First-principles data

Q: What does SevenNet-l3i5 (machine-learned potential) give for a neutral V_N center in delta-HfN (32-atom supercell, N-rich conditions)?
A: The formation energy is 2.9 eV.

Task: estimate the PBE result for a (100)-oriented film of TiPt (thickness: approx. 9 Å).
Answer: work function 4.3 eV

Task: estimate the PBEsol result for cubic VCoSi [#216].
Answer: volume 13 Å³ per atom
Experimentally, VCoSi (Pnma) has a volume of 12.23 Å³/atom (293 K, diffraction).

Q: What does MS2 give for an isolated sheet of orthorhombic CrSBr [#59] (1 ML)?
A: The ionization energy is 6.6 eV.